First-principles data

According to DFT-r2SCAN, Cu3In2 (P-3m1) (on the lattice of Ni3In2) has a nearest-neighbor distance averaged over all atoms of 2.510 angstrom and an average Cu-site bond length (first coordination sphere) of 2.597 angstrom. According to HSE06+D3, C4H6O2S2 (P-1) has a volume per atom of 11 Å^3/atom. As measured, C4H6O2S2 (P-1) has a volume of 10.92 Å³/atom (153 K, diffraction).